Simulation summary

Calculations on the Ge_Se defect in wurtzite MgSe (1 in 24) with HSE06 hybrid DFT yield a computed largest Eg near the Fermi energy of 0.895 eV, a computed gap between the highest occupied and lowest unoccupied levels of 0.722 eV, a total spin magnetic moment of the cell of 2 μB and a highest spin magnetic moment among all atomic sites of 0.590 μB. Measurements on undoped MgSe (zinc blende, F-43m) find a band gap of 4.05 eV (300 K). Calculations on Ga2Si2O7 [C2/m] with WC yield a computed largest Eg near the Fermi energy of 3.733 eV and a computed gap between the highest occupied and lowest unoccupied levels of 3.733 eV. With r2SCAN meta-GGA, we obtain for the neutral C_i defect in trigonal CsRbPtC2 [P3m1, No. 156] (30-atom cell) (remark: doubtful) a computed largest Eg near the Fermi energy of 0.680 eV and a computed gap between the highest occupied and lowest unoccupied levels of 0.680 eV. With HSE06+D3(BJ), we obtain for orthorhombic ZrGeSeTe3 [Cmc2_1, No. 36] a computed largest Eg near the Fermi energy of 0.952 eV and a computed gap between the highest occupied and lowest unoccupied levels of 0.952 eV. Calculations on the neutral V_Se defect in tetragonal K2HgSnSe4 [I-42m, No. 121] (32-atom cell) with HISS yield a computed largest Eg near the Fermi energy of 2.322 eV and a computed gap between the highest occupied and lowest unoccupied levels of 2.322 eV. Experiment gives undoped K2HgSnSe4 (tetragonal) a band gap of 2.01 eV. With DFT-LDA, we obtain for trigonal HfZr2Se6 [P-31m, No. 162] a computed largest Eg near the Fermi energy of 0.263 eV and a computed gap between the highest occupied and lowest unoccupied levels of 0.263 eV. Calculations on the S_N defect in rhombohedral Ga7N3As4 [R3, No. 146] (1 in 6) with AM05 yield a computed largest Eg near the Fermi energy of 0.288 eV and a computed gap between the highest occupied and lowest unoccupied levels of 0.000 eV. Calculations on a neutral Hg interstitial in Hg2SSe [I-42d] (32-atom cell) with AM05 yield a computed largest Eg near the Fermi energy of 0.305 eV and a computed gap between the highest occupied and lowest unoccupied levels of 0.305 eV. With AM05, we obtain for monoclinic SnSi7C8 [C2, No. 5] a computed largest Eg near the Fermi energy of 1.394 eV and a computed gap between the highest occupied and lowest unoccupied levels of 1.394 eV. With sX-LDA, we obtain for hexagonal GeSb4Te7 [P-3m1] a computed largest Eg near the Fermi energy of 0.332 eV and a computed gap between the highest occupied and lowest unoccupied levels of 0.332 eV. When GeSb4Te7 (amorphous) is measured, the optical gap is 0.5 eV (film, optical transmission). With r2SCAN meta-GGA, we obtain for the Cl_Br defect in tetragonal Ag2HgBr4 [I-42m, No. 121] (1 in 20) a computed largest Eg near the Fermi energy of 1.474 eV and a computed gap between the highest occupied and lowest unoccupied levels of 1.474 eV. Calculations on Pb7SSe2Te4 [P1] with HSE06 hybrid DFT yield a computed largest Eg near the Fermi energy of 0.753 eV and a computed gap between the highest occupied and lowest unoccupied levels of 0.753 eV. With ωB97X, we obtain for the neutral Al_Y defect in rhombohedral YSc2AlN4 [R-3m, No. 166] (32-atom cell) a computed largest Eg near the Fermi energy of 5.975 eV and a computed gap between the highest occupied and lowest unoccupied levels of 5.975 eV. Calculations on Ge substituting for Al in Ga3AlP3As [Pm] (1 in 4) with HSE06 hybrid DFT yield a computed largest Eg near the Fermi energy of 1.613 eV and a computed gap between the highest occupied and lowest unoccupied levels of 0.000 eV. With DD-r2SCANH, we obtain for tetragonal Ga4PAs2Sb [P-42m, No. 111] a computed largest Eg near the Fermi energy of 0.906 eV and a computed gap between the highest occupied and lowest unoccupied levels of 0.906 eV. Calculations on the neutral V_O defect (next to 3 Mg and 1 Pd) in orthorhombic Mg2PdO4 [Imma, No. 74] (56-atom cell) with RS-DDH (remark: doubtful) yield a computed largest Eg near the Fermi energy of 1.516 eV. With HSE06 hybrid DFT, we obtain for Sb substituting for Bi (3-fold site) in HP-Bi2O3 [P31c] (1 in 16) (remark: doubtful: the cells may differ in a second way, such as a distortion that only some of them made, so their differences needn't come from the stated change) a computed largest Eg near the Fermi energy of 3.104 eV and a computed gap between the highest occupied and lowest unoccupied levels of 3.104 eV. Measurements on undoped Bi2O3 (monoclinic alpha (JCPDS 71-2274), P21/c) find a band gap of 2.79 eV (powder, UV-vis diffuse reflectance). With r2SCANh, we obtain for tetragonal MgIn2Se4 [P-42m, No. 111] a computed largest Eg near the Fermi energy of 2.123 eV and a computed gap between the highest occupied and lowest unoccupied levels of 2.123 eV. Calculations on tetragonal K2Sc2As2O [I4/mmm, No. 139] with HSE06 hybrid DFT yield a computed largest Eg near the Fermi energy of 0.598 eV and a computed gap between the highest occupied and lowest unoccupied levels of 0.598 eV. With HSE06 hybrid DFT, we obtain for tetragonal K2MgCl2I2 [I4/mmm, No. 139] a computed largest Eg near the Fermi energy of 4.726 eV and a computed gap between the highest occupied and lowest unoccupied levels of 4.726 eV. With HSE06 hybrid DFT, we obtain for the neutral V_Zn defect (site 1 of 5) in triclinic Cd2HgZn5S8 [P1, No. 1] (32-atom cell) a computed largest Eg near the Fermi energy of 2.318 eV and a computed gap between the highest occupied and lowest unoccupied levels of 0.000 eV. With DFT-LDA, we obtain for the Hg_Cd defect (next to 3 S and 1 Se) in rhombohedral Cd6S4SeTe [R3, No. 146] (1 in 12) a computed largest Eg near the Fermi energy of 0.346 eV and a computed gap between the highest occupied and lowest unoccupied levels of 0.346 eV. With HSE06 hybrid DFT, we obtain for KTiPSe5 [P-1] a computed largest Eg near the Fermi energy of 1.786 eV and a computed gap between the highest occupied and lowest unoccupied levels of 1.786 eV. Calculations on Pb3CdS4 [Imm2] with HSE06 hybrid DFT yield a computed largest Eg near the Fermi energy of 1.483 eV and a computed gap between the highest occupied and lowest unoccupied levels of 1.483 eV. With HSE06 hybrid DFT, we obtain for the Al_Zn defect (site 6 of 7) in monoclinic CdZn7Te8 [Cm, No. 8] (1 in 21) a computed largest Eg near the Fermi energy of 1.522 eV and a computed gap between the highest occupied and lowest unoccupied levels of 0.000 eV. With HSE06 hybrid DFT, we obtain for the Mo_V defect in tetragonal V4Co5Sb5 [I-4, No. 82] (1 in 8) a computed largest Eg near the Fermi energy of 1.212 eV and a computed gap between the highest occupied and lowest unoccupied levels of 0.000 eV. Calculations on monoclinic SnPt2S2Se4 [C2/m, No. 12] with r2SCAN+rVV10+SOC yield a computed largest Eg near the Fermi energy of 0.684 eV and a computed gap between the highest occupied and lowest unoccupied levels of 0.684 eV. With HSEsol, we obtain for a neutral H interstitial in Cs2MoF6 [P-3m1] (27-atom cell) a computed largest Eg near the Fermi energy of 3.674 eV, a computed gap between the highest occupied and lowest unoccupied levels of 0.118 eV, a total spin magnetic moment of the cell of 7 μB and a highest spin magnetic moment among all atomic sites of 1.585 μB. Calculations on tetragonal BeP2 [P4_12_12, No. 92] with DFT-LDA yield a computed largest Eg near the Fermi energy of 1.280 eV and a computed gap between the highest occupied and lowest unoccupied levels of 1.280 eV. With vdW-DF3-opt2, we obtain for the Sr_Ba defect in rhombohedral Ba2TlNbO6 [R-3, No. 148] (1 in 8) a computed largest Eg near the Fermi energy of 2.153 eV and a computed gap between the highest occupied and lowest unoccupied levels of 2.153 eV. Calculations on As substituting for P in Zn4P6N12S [I-43m] (1 in 12) with AM05 yield a computed largest Eg near the Fermi energy of 4.158 eV and a computed gap between the highest occupied and lowest unoccupied levels of 4.158 eV. With r2SCAN+rVV10, we obtain for Sn substituting for Sb in Ga4GeSb2Te [I-42m] (1 in 10) a computed largest Eg near the Fermi energy of 0.484 eV and a computed gap between the highest occupied and lowest unoccupied levels of 0.000 eV.